Computed values

Ir₂Np (No. 166) by r²SCAN => DOS near EF (about ±0.4 eV) 1.109 states/eV per atom, largest single-site spin moment (m_max) 3.533 Bohr magnetons [measured: Ir2Np (Fd-3m): ordered moment = 0.6 μB (polycrystal, for Np, 237Np Mössbauer hyperfine field)]
1T-palladium diselenide by PBEsol+DMFT => maximum dynamically screened moment of a d shell in the paramagnetic state 0.037 Bohr magnetons, largest equal-time local magnetic moment of any d shell 0.952 Bohr magnetons, quasiparticle mass enhancement factor m*/mb 1.033
NbTa₈V₅ (No. 6), -2% uniaxial strain along [100] by GGA-PBEsol => V/N 16.0 Å^3/atom
HfNb₄ (No. 12) by HSE => calculated E_gap 0.00 eV
MoCo3Si4 (R3), +1% biaxial strain in the (0001) plane, other dimensions held by OFR2 => DOS near EF (about ±0.2 eV) 0.749 states/eV per atom
CdCl₆Sn (No. 148) by PET-OMat-S (machine-learned potential) => G_VRH 11.39 GPa, modulus of elasticity (Hill average) 28.46 GPa, elastic tensor component C11 28.57 GPa, elastic tensor component C12 7.55 GPa, elastic tensor component C13 15.28 GPa, elastic tensor component C33 46.70 GPa
CaO₈PbY₄ (No. 216) by GGA-PBEsol => hole eff. mass (directional harmonic avg.) 2.017 m_e, G_VRH 39.19 GPa, modulus of elasticity (Hill average) 105.9 GPa, elastic tensor component C11 162.2 GPa, elastic tensor component C12 97.22 GPa
wurtzite GaP (P63mc), +2.25% shear strain between [1-100] and [11-20] by HSE => average electron effective mass 0.32 m_e [measured: GaP (F-43m): electron mass = 0.25 m_e (n-type, cyclotron mass, B along [100], pulsed-field cyclotron resonance)]
wurtzite cadmium sulfide by PET-OMat-S (machine-learned potential) => bulk modulus B 53 GPa [measured: bulk modulus = 62 GPa (wurtzite, 298 K)]
cesium silver bismuth bromide double perovskite, -1.2% biaxial strain in the (001) plane by GGA-PBEsol => calculated E_gap 1.01 eV [measured: unstrained Cs2AgBiBr6 (double perovskite, Fm-3m): band gap = 2.1 eV (single crystal, indirect)]
Nb₂RhTa₃ (No. 123) by SevenNet-l3i5 (machine-learned potential) => V/N 17.6 Å^3/atom
Au2TiF6 (P-31m) by r²SCAN => V/N 13.8 Å^3/atom
FeNi₄Pd₂Pt (No. 47) by r²SCAN => V/N 12.6 Å^3/atom
ordered K₀.₅Na₀.₅SrCl₃ (No. 146) by GGA-PBEsol => calculated lowest direct band-gap energy E_dir 5.288 eV
YbBr2 (P-3m1) by DFT-LDA (remark: doubtful) => hole eff. mass (directional harmonic avg.) 7.218 m_e
C5H10N2O7P2 (P-1), at 6 GPa by rVV10 => average electron effective mass 3.38 m_e